Relaxed structures from a DFT study of interstitial P in ZrSiO4 (I41/amd)

They can include metastable forms and reference structures, such as a clean host or a free molecule. Learned potentials proposed many of the starting structures, and made any amorphous part.

A periodic cell (O168PSi42Zr42, charge -2, atomic moments summing to 0.8 μB), relaxed in r2SCAN:
253
Lattice="-13.2452 0 5.988 -6.6226 -13.2452 0 3.3113 3.3113 14.9701" pbc="T T T"
O -4.533 -8.267 0.301
Si -3.312 -4.971 0.75
O -7.166 -12.696 1.041
O -6.571 -10.358 1.18
O -9.944 -12.803 1.797
O -3.318 -6.191 1.821
O -3.308 -3.75 1.822
Si -6.619 -4.972 2.241
Zr -3.284 -1.647 2.232
Si -6.52 -11.626 2.256
O -7.839 -8.27 2.667
O -5.402 -8.266 2.692
O -5.39 -1.656 2.672
O -1.209 -1.645 2.678
O -12.01 -11.587 3.318
O -7.795 -11.627 3.338
O -7.839 -4.981 3.309
O -5.401 -4.953 3.315
O -5.448 -11.225 3.514
Zr -9.895 -11.598 3.735
Zr -9.928 -4.979 3.73
Zr -3.31 -4.967 3.738
Si -6.612 -1.646 3.744
Si -6.631 -8.264 3.755
O -9.814 -2.905 4.091
O -9.919 -9.504 4.169
O -9.932 -7.071 4.164
O -3.317 -7.046 4.174
O -3.302 -2.876 4.17
O -3.314 -0.437 4.158
O -13.259 -9.499 4.809
O -13.244 -7.06 4.814
O -6.617 -7.026 4.81
O -6.63 -2.87 4.809
O 0.085 -0.469 4.781
O -6.616 -0.432 4.823
O -6.718 -9.431 4.881
Zr -13.282 -11.592 5.247
Zr -6.608 -11.562 5.23
Si -9.938 -8.286 5.241
Zr -13.25 -4.965 5.245
Zr -6.627 -4.955 5.238
Si -9.939 -1.744 5.227
Si -3.318 -1.651 5.237
O -15.383 -11.626 5.643
O -11.167 -11.587 5.665
O -8.723 -11.593 5.659
O -11.148 -4.996 5.658
O -8.715 -4.977 5.661
O -4.536 -4.956 5.666
O -2.096 -4.98 5.67
O -11.141 -2.12 6.221
O -15.34 -8.272 6.313
O -11.166 -8.298 6.304
O -8.734 -8.255 6.329
O -4.532 -8.282 6.31
O -4.54 -1.658 6.308
O -8.722 -1.648 6.304
O -2.105 -1.626 6.318
Si -16.657 -11.628 6.726
Si -9.944 -11.589 6.727
Zr -13.255 -8.284 6.735
Zr -6.637 -8.27 6.736
Si -9.933 -4.981 6.739
Si -3.317 -4.964 6.737
Zr -13.218 -1.673 6.731
Zr -6.646 -1.641 6.749
O -13.306 -3.804 7.12
O -13.264 -10.369 7.157
O -6.627 -10.363 7.176
O -13.238 -6.216 7.173
O -6.624 -6.179 7.162
O -6.626 -3.742 7.16
O -6.609 0.444 7.185
O -0.001 0.426 7.166
P -11.586 0.183 7.487
O -16.609 -10.359 7.801
O -9.925 -10.37 7.805
O -9.951 -6.212 7.803
O -3.321 -6.183 7.808
O -9.874 -3.803 7.85
O -3.307 -3.743 7.807
O -3.31 0.441 7.808
O -9.383 0.549 7.941
Si -13.245 -11.573 8.25
Zr -16.565 -8.309 8.231
Zr -9.942 -8.281 8.236
Zr -3.316 -8.282 8.231
Si -13.25 -4.981 8.232
Si -6.625 -4.96 8.233
Zr -9.957 -1.672 8.24
Zr -3.314 -1.646 8.227
Si 0.004 1.65 8.228
O -14.467 -8.282 8.664
O -12.029 -8.293 8.664
O -7.849 -8.271 8.662
O -5.409 -8.276 8.654
O -12.037 -2.118 8.747
O -7.824 -1.676 8.656
O -5.389 -1.654 8.666
O -1.221 -1.652 8.659
O -11.995 -11.585 9.294
O -14.468 -4.975 9.309
O -12.036 -4.992 9.314
O -7.832 -4.985 9.318
O -5.4 -4.954 9.299
O -1.212 1.652 9.307
O 1.225 1.651 9.301
O -14.394 -11.463 9.393
Zr -16.533 -11.573 9.742
Zr -9.925 -11.588 9.726
Si -13.249 -8.279 9.736
Si -6.626 -8.276 9.728
Zr -9.936 -4.961 9.727
Zr -3.312 -4.965 9.729
Si -13.238 -1.74 9.743
Si -6.618 -1.653 9.729
Si -0.001 -1.651 9.729
O -3.336 -7.059 10.14
O -16.51 -9.483 10.166
O -9.933 -9.499 10.161
O -9.942 -7.059 10.159
O -9.876 -2.892 10.189
O -3.305 -2.872 10.155
O -9.988 -0.436 10.175
O -3.304 -0.432 10.155
O -13.219 -9.478 10.832
O -6.628 -9.497 10.797
O -13.256 -7.058 10.806
O -6.619 -7.057 10.8
O -6.617 -2.868 10.809
O -6.618 -0.429 10.799
O 0.002 -0.431 10.8
O -13.363 -2.899 10.88
Zr -13.229 -11.575 11.229
Si -16.552 -8.266 11.23
Si -9.94 -8.277 11.23
Si -3.324 -8.282 11.211
Zr -13.253 -4.972 11.241
Zr -6.631 -4.96 11.223
Si -9.937 -1.658 11.234
Si -3.308 -1.652 11.225
Zr 0.008 1.661 11.226
O -4.535 -4.95 11.64
O 2.095 1.681 11.645
O -17.767 -11.604 11.699
O -15.323 -11.597 11.667
O -11.161 -4.96 11.662
O -8.718 -4.975 11.656
O -2.095 -4.972 11.653
O -4.518 1.656 11.653
O -2.082 1.659 11.655
O -15.338 -8.262 12.311
O -11.157 -8.273 12.305
O -8.722 -8.275 12.301
O -4.542 -8.28 12.285
O -11.15 -1.697 12.317
O -8.714 -1.63 12.307
O -4.529 -1.649 12.294
O -2.089 -1.648 12.297
Zr -13.246 -8.278 12.732
Zr -6.635 -8.261 12.724
Si -9.937 -4.969 12.726
Si -3.32 -4.955 12.719
Zr -13.248 -1.653 12.72
Zr -6.623 -1.649 12.719
Zr 0.003 -1.65 12.725
Si -9.919 1.647 12.739
Si -3.302 1.656 12.726
O -6.649 -6.16 13.124
O -0.002 0.443 13.141
O -13.238 -10.371 13.158
O -6.621 -10.362 13.152
O -13.245 -6.19 13.158
O -13.245 -3.748 13.175
O -6.622 -3.735 13.152
O -6.611 0.435 13.155
O -16.533 -10.374 13.805
O -9.933 -10.369 13.797
O -9.942 -6.188 13.8
O -3.36 -6.171 13.787
O -9.922 -3.753 13.803
O -3.31 -3.734 13.786
O -9.913 0.43 13.816
O -3.308 0.436 13.796
Zr -9.939 -8.278 14.228
Zr -3.332 -8.261 14.208
Si -13.245 -4.971 14.232
Si -6.622 -4.96 14.218
Zr -9.934 -1.66 14.225
Zr -3.308 -1.658 14.222
Si -6.614 1.653 14.228
Si 0.001 1.658 14.221
O -12.032 -8.285 14.65
O -5.471 -8.153 14.56
O -7.841 -1.669 14.641
O -5.4 -1.664 14.639
O -1.224 -1.639 14.65
O -14.469 -8.283 14.653
O -7.87 -8.272 14.658
O -12.024 -1.657 14.652
O -14.467 -4.975 15.298
O -12.023 -4.971 15.298
O -7.839 -4.974 15.295
O -5.403 -4.963 15.29
O 1.206 1.634 15.295
O -7.835 1.652 15.294
O -5.393 1.653 15.296
O -1.227 1.656 15.286
Si -13.249 -8.287 15.727
Si -6.62 -8.263 15.703
Zr -9.929 -4.97 15.722
Zr -3.302 -4.998 15.72
Si -6.621 -1.665 15.709
Zr -9.928 1.651 15.72
Zr -3.303 1.661 15.725
O -16.576 -9.5 16.126
O -9.933 -9.493 16.144
O -9.919 -2.878 16.141
O -3.301 -2.878 16.138
O -9.942 -0.443 16.145
O -3.317 -0.435 16.145
O -9.938 -7.057 16.15
O -13.243 -9.512 16.789
O -13.242 -7.054 16.78
O -6.602 -7.058 16.794
O -13.251 -2.87 16.788
O -6.62 -2.884 16.784
O -6.624 -0.442 16.766
Si -9.922 -8.278 17.226
Zr -13.236 -4.962 17.219
Zr -6.612 -4.976 17.217
Si -9.932 -1.66 17.217
Zr -6.615 1.654 17.221
O -8.702 -4.975 17.646
O -11.134 -4.937 17.622
O -8.714 1.614 17.627
O -4.514 1.687 17.634
O -15.344 -8.287 18.239
O -11.143 -8.282 18.293
O -11.156 -1.672 18.28
O -8.709 -1.655 18.283
Zr -13.258 -8.254 18.723
Si -9.93 -4.965 18.711
Si -9.928 1.652 18.707
O -13.15 -6.123 19.072
O -13.258 -3.72 19.14
O -6.705 2.839 19.172
O -9.992 0.416 19.751
O -9.877 2.875 19.765
Si -13.237 -4.956 20.198
O -14.42 -7.918 20.437
O -12.037 -1.677 20.624

A periodic cell (O168PSi42Zr42, atomic moments summing to 0.7 μB), relaxed in r2SCAN:
253
Lattice="-13.2452 0 5.988 -6.6226 -13.2452 0 3.3113 3.3113 14.9701" pbc="T T T"
O -4.529 -8.289 0.322
Si -3.31 -4.965 0.746
O -7.263 -12.765 1.171
O -6.693 -10.318 1.16
O -9.95 -12.805 1.805
O -3.309 -6.188 1.818
O -3.315 -3.753 1.827
Si -6.619 -4.956 2.247
Zr -3.306 -1.654 2.238
Si -6.614 -11.474 2.307
O -7.843 -8.256 2.677
O -5.405 -8.282 2.688
O -5.395 -1.656 2.668
O -1.205 -1.721 2.671
O -12.018 -11.587 3.311
O -7.839 -4.966 3.315
O -5.399 -4.956 3.318
O -7.834 -11.517 3.387
O -5.439 -11.279 3.49
Zr -9.922 -11.589 3.743
Zr -9.928 -4.982 3.732
Zr -3.311 -4.958 3.745
Si -6.613 -1.652 3.739
Si -6.631 -8.258 3.759
O -9.855 -2.894 4.113
O -9.936 -9.503 4.17
O -9.939 -7.067 4.169
O -3.317 -7.049 4.172
O -3.306 -2.874 4.17
O -3.291 -0.435 4.158
O -13.241 -9.507 4.81
O -13.246 -7.073 4.814
O -6.616 -7.028 4.818
O -6.614 -2.872 4.811
O -6.604 -0.435 4.813
O 0.03 -0.433 4.776
O -6.681 -9.438 4.877
Zr -13.216 -11.595 5.23
Si -9.94 -8.286 5.243
Zr -13.243 -4.998 5.234
Zr -6.62 -4.958 5.244
Si -9.907 -1.724 5.237
Si -3.298 -1.651 5.236
Zr -6.63 -11.554 5.274
O -17.692 -11.365 5.585
O -15.28 -11.572 5.66
O -11.149 -11.597 5.665
O -8.719 -11.597 5.683
O -11.148 -4.986 5.664
O -8.711 -4.984 5.664
O -4.531 -4.961 5.668
O -2.092 -4.972 5.668
O -15.34 -8.29 6.314
O -11.163 -8.298 6.312
O -8.73 -8.271 6.326
O -4.537 -8.271 6.322
O -11.087 -1.983 6.304
O -8.682 -1.673 6.309
O -4.519 -1.652 6.308
O -2.083 -1.643 6.312
Si -9.938 -11.598 6.745
Si -16.502 -11.495 6.697
Zr -13.248 -8.301 6.739
Zr -6.636 -8.265 6.747
Si -9.928 -5.008 6.734
Si -3.311 -4.966 6.739
Zr -13.294 -1.767 6.705
Zr -6.603 -1.655 6.733
O -13.25 -3.817 7.141
O -13.245 -10.38 7.169
O -6.625 -10.368 7.182
O -13.242 -6.229 7.169
O -6.624 -6.183 7.166
O -6.624 -3.743 7.17
O -6.616 0.427 7.165
O 0.002 0.431 7.167
P -12.09 0.3 7.275
O -10.006 0.417 7.685
O -16.514 -10.369 7.85
O -9.944 -10.38 7.818
O -9.946 -6.221 7.81
O -3.314 -6.184 7.813
O -9.87 -3.817 7.843
O -3.306 -3.745 7.809
O -3.323 0.43 7.818
Si -13.257 -11.602 8.239
Zr -16.56 -8.262 8.244
Zr -9.943 -8.295 8.239
Zr -3.32 -8.276 8.241
Si -13.242 -5.01 8.24
Si -6.619 -4.966 8.239
Zr -9.901 -1.772 8.219
Zr -3.303 -1.658 8.234
Si -0.002 1.648 8.242
O -14.473 -8.285 8.663
O -12.032 -8.298 8.666
O -7.851 -8.28 8.665
O -5.408 -8.278 8.666
O -11.985 -1.863 8.723
O -7.837 -1.655 8.658
O -5.396 -1.658 8.658
O -1.215 -1.658 8.657
O -14.491 -11.62 9.298
O -12.041 -11.593 9.315
O -14.462 -4.985 9.31
O -12.022 -4.985 9.31
O -7.836 -4.984 9.314
O -5.398 -4.964 9.307
O -1.224 1.647 9.311
O 1.22 1.65 9.31
Si -13.254 -8.29 9.735
Si -6.63 -8.282 9.733
Zr -9.928 -4.993 9.744
Zr -3.309 -4.966 9.729
Si -13.239 -1.701 9.742
Si -6.614 -1.658 9.73
Si 0.007 -1.659 9.727
Zr -3.318 1.649 9.734
Zr -16.577 -11.554 9.787
O -9.963 -0.433 10.108
O -16.533 -9.484 10.181
O -9.946 -9.509 10.161
O -9.945 -7.071 10.16
O -3.311 -7.059 10.156
O -9.887 -2.885 10.162
O -3.306 -2.875 10.154
O -3.311 -0.438 10.156
O -13.264 -9.51 10.806
O -6.633 -9.503 10.803
O -13.251 -7.072 10.808
O -6.63 -7.062 10.804
O -13.278 -2.891 10.845
O -6.624 -2.876 10.8
O -6.619 -0.437 10.799
O 0.007 -0.439 10.798
Si -16.56 -8.259 11.243
Si -9.951 -8.29 11.231
Si -3.312 -8.28 11.225
Zr -13.248 -4.979 11.238
Zr -6.624 -4.968 11.225
Si -3.31 -1.657 11.228
Si -9.932 -1.639 11.207
Zr -6.622 1.649 11.23
Zr -0.007 1.653 11.227
O -4.531 -4.955 11.646
O -2.089 -4.961 11.65
O 2.087 1.657 11.647
O -17.765 -11.607 11.694
O -15.339 -11.591 11.658
O -11.155 -4.969 11.653
O -8.718 -4.979 11.651
O -4.539 1.652 11.653
O -2.101 1.658 11.651
O -15.342 -8.261 12.314
O -11.17 -8.285 12.3
O -8.733 -8.282 12.301
O -4.541 -8.275 12.289
O -11.149 -1.653 12.285
O -4.532 -1.655 12.296
O -2.091 -1.654 12.299
O -8.714 -1.623 12.285
Zr -13.255 -8.285 12.731
Zr -6.651 -8.271 12.715
Si -9.936 -4.969 12.725
Si -3.312 -4.95 12.716
Zr -13.239 -1.656 12.722
Zr -6.623 -1.656 12.719
Zr 0.001 -1.657 12.72
Si -3.319 1.657 12.725
Si -9.921 1.651 12.752
O -6.643 -6.172 13.132
O -6.629 -3.741 13.144
O -0.025 0.434 13.134
O -13.254 -10.375 13.153
O -6.63 -10.37 13.153
O -13.245 -6.193 13.153
O -13.239 -3.751 13.16
O -6.628 0.434 13.151
O -16.545 -10.368 13.81
O -9.95 -10.368 13.794
O -9.943 -6.187 13.797
O -3.324 -6.172 13.782
O -9.93 -3.745 13.79
O -3.307 -3.735 13.793
O -9.914 0.432 13.818
O -3.32 0.437 13.794
Zr -9.947 -8.278 14.223
Zr -3.378 -8.238 14.196
Si -13.243 -4.972 14.226
Si -6.628 -4.962 14.216
Zr -9.931 -1.659 14.216
Zr -3.31 -1.645 14.221
Si -0.029 1.646 14.214
Si -6.628 1.651 14.226
O -7.872 -8.277 14.649
O -5.469 -8.189 14.572
O -12.019 -1.66 14.641
O -7.843 -1.668 14.637
O -5.402 -1.661 14.641
O -1.22 -1.647 14.647
O -14.473 -8.288 14.653
O -12.036 -8.288 14.651
O -14.464 -4.975 15.296
O -12.023 -4.975 15.296
O -7.844 -4.97 15.291
O -5.406 -4.953 15.286
O 1.175 1.587 15.292
O -7.845 1.654 15.301
O -5.408 1.654 15.297
O -1.245 1.657 15.287
Si -13.254 -8.289 15.724
Si -6.637 -8.268 15.706
Zr -9.932 -4.968 15.717
Zr -3.316 -4.944 15.715
Si -6.624 -1.663 15.71
Zr -9.935 1.651 15.729
Zr -3.318 1.662 15.719
O -16.561 -9.501 16.146
O -9.937 -9.496 16.14
O -9.94 -7.057 16.144
O -9.927 -2.878 16.137
O -3.302 -2.864 16.144
O -9.934 -0.441 16.147
O -3.317 -0.427 16.145
O -13.252 -9.506 16.802
O -13.25 -7.067 16.791
O -6.614 -7.058 16.789
O -13.242 -2.877 16.788
O -6.622 -2.879 16.788
O -6.632 -0.44 16.774
Si -9.929 -8.278 17.212
Zr -13.239 -4.966 17.214
Zr -6.619 -4.971 17.215
Si -9.931 -1.663 17.215
Zr -6.621 1.646 17.219
O -11.146 -4.962 17.633
O -8.709 -4.972 17.639
O -8.714 1.644 17.648
O -4.526 1.679 17.642
O -15.347 -8.286 18.293
O -11.147 -8.289 18.285
O -11.153 -1.674 18.285
O -8.712 -1.664 18.289
Zr -13.235 -8.273 18.699
Si -9.93 -4.977 18.708
Si -9.942 1.655 18.711
O -13.203 -6.163 19.105
O -13.252 -3.738 19.141
O -6.666 2.864 19.195
O -9.963 0.413 19.762
O -9.955 2.87 19.785
Si -13.243 -4.965 20.204
O -12.025 -1.662 20.631

A periodic cell (O168PSi42Zr42, charge +2, atomic moments summing to 0.7 μB), relaxed in r2SCAN:
253
Lattice="-13.2452 0 5.988 -6.6226 -13.2452 0 3.3113 3.3113 14.9701" pbc="T T T"
O -4.522 -8.215 0.325
Si -3.313 -4.892 0.714
O -6.695 -12.737 1.19
P -7.484 -11.472 1.736
O -9.982 -12.8 1.817
O -6.333 -10.24 1.788
O -3.296 -6.121 1.792
O -3.324 -3.712 1.818
Si -6.616 -4.964 2.234
Zr -3.321 -1.624 2.233
O -7.849 -8.146 2.62
O -5.333 -8.283 2.688
O -1.218 -1.653 2.658
O -5.405 -1.644 2.674
Si -5.155 -10.057 3.017
O -7.786 -11.667 3.307
O -12.071 -11.604 3.348
O -7.829 -4.984 3.314
O -5.398 -5.008 3.312
Zr -9.995 -11.593 3.734
Si -6.685 -8.153 3.701
Zr -9.938 -4.966 3.732
Zr -3.305 -4.921 3.749
Si -6.626 -1.644 3.742
O -9.899 -9.499 4.141
O -3.284 -7.097 4.122
O -9.926 -7.063 4.162
O -9.938 -2.877 4.169
O -3.32 -2.867 4.163
O -3.313 -0.429 4.164
O -6.341 -9.616 4.379
O -13.245 -9.504 4.816
O -13.244 -7.08 4.817
O -6.614 -2.872 4.809
O 0.028 -0.48 4.816
O -6.648 -0.434 4.829
O -6.642 -7.088 4.867
Zr -6.593 -11.71 5.217
Si -9.899 -8.289 5.221
Zr -13.241 -4.986 5.232
Zr -6.627 -4.929 5.241
Si -9.936 -1.655 5.236
Si -3.313 -1.647 5.237
Zr -13.288 -11.591 5.261
O -8.701 -11.584 5.618
O -4.534 -4.982 5.646
O -2.101 -4.967 5.638
O -17.849 -11.632 5.658
O -11.157 -11.589 5.653
O -11.151 -4.997 5.658
O -8.705 -4.979 5.654
O -15.403 -11.462 5.779
O -15.33 -8.28 6.293
O -11.112 -8.294 6.302
O -8.649 -8.337 6.26
O -4.575 -8.273 6.295
O -8.719 -1.67 6.316
O -4.534 -1.651 6.306
O -2.088 -1.665 6.299
O -11.153 -1.646 6.316
Si -9.916 -11.599 6.707
Zr -13.185 -8.288 6.702
Si -9.929 -4.998 6.722
Si -3.312 -4.979 6.722
Zr -13.254 -1.66 6.735
Zr -6.621 -1.646 6.74
Si -16.685 -11.59 6.775
Zr -6.617 -8.231 6.826
O -6.601 -10.364 7.062
O -0.008 0.425 7.143
O -13.206 -10.359 7.161
O -13.266 -6.21 7.16
O -6.621 -6.171 7.174
O -13.241 -3.755 7.156
O -6.621 -3.739 7.15
O -6.639 0.446 7.168
O -9.915 -10.38 7.784
O -9.909 -6.226 7.787
O -3.302 -6.215 7.766
O -9.939 -3.779 7.793
O -3.319 -3.763 7.796
O -3.288 0.428 7.781
O -16.964 -10.312 7.87
O -9.904 0.454 7.857
Zr -16.415 -8.094 8.134
Si -13.213 -11.578 8.232
Si -6.603 -11.569 8.183
Zr -9.925 -8.309 8.232
Zr -3.292 -8.303 8.212
Si -13.247 -4.978 8.223
Si -6.625 -4.944 8.24
Zr -9.933 -1.714 8.209
Zr -3.313 -1.667 8.22
O -12.017 -8.281 8.637
O -7.832 -8.282 8.647
O -12.016 -1.663 8.646
O -1.221 -1.675 8.642
O -14.457 -8.346 8.661
O -5.401 -8.284 8.659
O -7.848 -1.671 8.656
O -5.408 -1.648 8.653
O -11.999 -11.611 9.302
O -14.445 -11.523 9.295
O -14.475 -4.978 9.287
O -12.028 -5.001 9.292
O -7.847 -4.957 9.301
O -5.402 -4.96 9.301
O -1.199 1.682 9.259
O 1.238 1.672 9.258
O -18.428 -11.621 9.479
Si -13.217 -8.302 9.727
Si -6.621 -8.281 9.737
Zr -9.936 -5.021 9.722
Zr -3.317 -4.979 9.718
Si -13.239 -1.684 9.711
Si -6.625 -1.66 9.729
Si -0.003 -1.667 9.717
Zr -3.276 1.634 9.705
Zr -16.404 -11.847 9.889
O -16.895 -9.554 10.086
O -9.939 -9.522 10.138
O -9.939 -7.097 10.141
O -3.303 -7.069 10.088
O -9.95 -2.958 10.148
O -3.319 -2.89 10.147
O -3.301 -0.45 10.133
O -9.889 -0.568 10.186
O -13.209 -9.523 10.789
O -6.641 -9.512 10.778
O -13.263 -7.08 10.784
O -6.649 -7.053 10.78
O -13.245 -2.903 10.782
O -6.614 -2.877 10.802
O -6.65 -0.431 10.793
O 0 -0.442 10.782
Si -16.631 -8.308 11.189
Si -9.956 -8.31 11.223
Si -3.307 -8.282 11.162
Zr -13.244 -4.987 11.213
Zr -6.631 -4.972 11.228
Si -3.311 -1.666 11.212
Zr -6.544 1.646 11.247
Zr 0.012 1.645 11.202
Si -9.929 -1.791 11.261
O -11.164 -5.016 11.648
O -8.725 -4.994 11.646
O -4.499 1.644 11.647
O -2.075 1.636 11.623
O -17.728 -11.709 11.741
O -15.287 -11.634 11.698
O -4.536 -5.02 11.652
O -2.102 -4.995 11.652
O -15.373 -8.411 12.202
O -4.554 -8.284 12.187
O -11.178 -8.299 12.286
O -8.745 -8.304 12.298
O -11.154 -1.714 12.309
O -8.707 -1.736 12.315
O -2.093 -1.664 12.286
O -4.531 -1.646 12.286
Zr -13.243 -8.301 12.711
Zr -6.671 -8.297 12.693
Si -9.944 -5.003 12.72
Si -3.32 -5.001 12.723
Zr -13.247 -1.693 12.729
Zr -6.616 -1.67 12.726
Zr 0.003 -1.653 12.699
Si -3.276 1.653 12.717
Si -9.888 1.605 12.787
O -13.223 -10.389 13.142
O -6.652 -10.403 13.097
O -13.276 -6.209 13.131
O -6.664 -6.189 13.127
O -13.255 -3.774 13.133
O -6.61 -3.754 13.144
O 0.006 0.42 13.139
O -6.588 0.421 13.152
O -16.528 -10.393 13.805
O -9.916 -10.378 13.793
O -9.942 -6.214 13.801
O -9.954 -3.781 13.79
O -3.334 -3.747 13.771
O -9.862 0.391 13.846
O -3.292 0.434 13.787
O -3.31 -6.176 13.864
Zr -3.384 -8.382 14.069
Zr -9.915 -8.293 14.242
Si -13.262 -4.991 14.207
Si -6.655 -4.982 14.204
Zr -9.926 -1.699 14.243
Zr -3.309 -1.632 14.193
Si -6.603 1.642 14.225
Si -0.006 1.653 14.2
O -5.504 -8.365 14.437
O -14.462 -8.289 14.61
O -12.03 -8.289 14.631
O -12.028 -1.669 14.635
O -7.83 -1.665 14.643
O -5.387 -1.667 14.646
O -1.224 -1.637 14.629
O -7.852 -8.27 14.672
O -14.48 -4.978 15.281
O -12.043 -4.984 15.279
O -5.428 -5.016 15.279
O -7.868 -4.943 15.281
O -7.824 1.646 15.294
O -5.387 1.647 15.297
O -1.219 1.655 15.282
O 1.214 1.668 15.278
Zr -3.359 -4.91 15.627
Si -13.246 -8.286 15.705
Si -6.55 -8.25 15.708
Zr -9.96 -4.993 15.707
Si -6.613 -1.655 15.715
Zr -9.917 1.628 15.729
Zr -3.304 1.662 15.72
O -16.535 -9.514 16.101
O -9.94 -2.903 16.137
O -3.282 -2.882 16.13
O -3.303 -0.437 16.137
O -9.967 -9.505 16.163
O -9.972 -7.066 16.168
O -9.933 -0.466 16.155
O -13.252 -9.502 16.783
O -13.246 -7.062 16.775
O -6.778 -7.022 16.786
O -13.255 -2.885 16.776
O -6.62 -2.876 16.785
O -6.61 -0.44 16.792
Si -9.973 -8.286 17.237
Zr -13.261 -4.976 17.195
Zr -6.684 -4.959 17.199
Si -9.933 -1.688 17.216
Zr -6.614 1.658 17.212
O -11.178 -4.98 17.641
O -8.738 -4.962 17.637
O -11.146 1.619 17.622
O -8.707 1.629 17.637
O -4.533 1.65 17.645
O -15.327 -8.246 18.21
O -11.188 -8.282 18.33
O -11.153 -1.693 18.285
O -8.71 -1.691 18.284
Zr -13.282 -8.272 18.716
Si -9.956 -4.978 18.704
Si -9.932 1.588 18.7
O -13.278 -6.184 19.135
O -13.242 -3.74 19.122
O -6.614 2.886 19.148
O -9.927 0.38 19.776
O -9.944 2.783 19.792
Si -13.258 -4.956 20.184
O -12.021 -1.633 20.623
